DFT results

Formula & Space group & System & experiment & Functional & Calculated band gap [eV] \\
\hline
Pb$_{6}$C$_{5}$Ge & R3, rhombohedral & - & - & LDA & 0.00 \\
Si$_{3}$Sb$_{4}$ & P6$_{3}$/m, hexagonal & - & - & HSE06 & 0.00 \\
BaSrHfSnO$_{6}$ & I$\bar{4}$, tetragonal & - & - & HSE06@PBE & 5.87 \\
Al$_{8}$Te$_{2}$Se$_{5}$S & - & 2D slab & - & HSE06@PBE & 2.47 \\
Pb$_{2}$Ti$_{2}$N$_{3}$F$_{3}$ & Pmmm, orthorhombic & - & - & PBE & 0.00 \\
gallium(III) phosphide (GaP) & R$\bar{3}$m, rhombohedral & biaxially strained by +2% in the (11$\bar{2}$0) plane, cell otherwise fixed & unstrained GaP (phase not stated): band gap 2.34 eV (77 K, indirect) & PBEsol & 0.55 \\
Sn2ZrTiO6 & P4mm & - & - & PBE & 1.11 \\
Be$_{2}$Ti & Fd$\bar{3}$m, cubic & external pressure of 9 GPa & Be2Ti (Fd-3m) at ambient pressure: band gap 0 eV (a metal, no gap) & LAK & 0.00 \\
ZrNb3Si4 & Pm & - & - & LDA & 0.00 \\
TiNbMo$_{2}$N$_{4}$ & Cm, monoclinic & external pressure of 4.5 GPa & - & LDA & 0.00 \\
Ga3Al3N4Sb2 & P3m1 & on the lattice of In3Al3N4Sb2 & - & rev-vdW-DF2 & 0.00 \\
TaMo$_{3}$S$_{6}$Se$_{2}$ & Pm, monoclinic & under biaxial strain of +2% in the (001) plane & - & optB88-vdW & 0.00 \\
RuFeSe$_{4}$ & P2/m, monoclinic & - & - & PBEsol+U & 0.64 \\
Ga$_{2}$AlN$_{3}$ & Immm, orthorhombic & uniaxial [001] strain of +0.5% & Ga2AlN3 (alloy, P63mc): band gap 4.09 eV (film, photoluminescence peak) & PBEsol & 1.25 \\
Ba$_{3}$ZrTi$_{2}$O$_{9}$ & Pmm2, orthorhombic & - & - & HSE06 & 3.60 \\
Sr$_{2}$HfZrO$_{6}$ & I4/m, tetragonal & under biaxial strain of +1.6% in the (001) plane & - & PBEsol & 3.76 \\
Hf$_{3}$ZrC$_{2}$N$_{2}$ & Pm, monoclinic & uniaxial [001] strain of +1% & - & RPBE & 0.00 \\
molybdenum dibromide dioxide (MoO$_{2}$Br$_{2}$) & - & 2D slab, +0.5% equibiaxial in-plane strain & - & HSE06@PBE & 2.76 \\
vacancy-ordered double perovskite Rb$_{2}$MoCl$_{6}$ & - & - & - & LDA & 0.00 \\
Td-tungsten telluride & - & uniaxial [010] strain of -1% & WTe2 (6-layer polytype, Pmn21): band gap 0.03 eV (film, doped, 2 layers, 10 K, ARPES) & vdW-DF-C09 & 0.00 \\
zirconium dioxide (ZrO$_{2}$) & Pbcn, orthorhombic & - & ZrO2 (P21/c): band gap 5.5 eV & HSE06@PBE & 6.20 \\
Ba$_{2}$ZrTiO$_{6}$ & Pmm2, orthorhombic & - & Ba2ZrTiO6 (alloy, Pm-3m): band gap 3.3 eV (diffuse reflectance) & PBEsol & 2.38 \\
MoCSi & I4mm & +1% biaxial strain in the (001) plane & - & r2SCAN & 0.00 \\
monoclinic HfO2 & P21/c & - & band gap 5.7 eV (monoclinic) & GW (G0W0 from PBE) & 5.71 \\
HfNb$_{2}$VO$_{8}$ & Cmmm, orthorhombic & uniaxial [001] strain of +0.8% & - & optB86b-vdW & 0.00 \\
Pb5Se3Te2 & C2/m & -1.6% biaxial strain in the (0001) plane & - & r2SCAN0 & 1.40 \\
ordered MoSe$_{0.25}$Te$_{1.75}$ & P3m1, trigonal & under biaxial strain of +1.5% in the (0001) plane & - & HSE06@PBE & 0.70 \\
BiSbO4 & Cmmm & +1.6% uniaxial strain along [010] & - & HSE06@PBE & 1.93 \\
InGa2Al3N6 & Cm & at 4 GPa & - & PBE & 2.05 \\
Sc$_{2}$V$_{2}$GeSi & P4mm, tetragonal & uniaxial [100] strain of +2% & - & WC & 0.00 \\
HfZr$_{2}$O$_{6}$ & I4/mmm, tetragonal & - & - & GW (G0W0 from PBEsol) & 5.00 \\
cubic boron phosphide & - & under biaxial strain of +0.8% in the (001) plane & unstrained BP (F-43m): band gap 2.0 eV (300 K) & GLLB-SC & 1.64 \\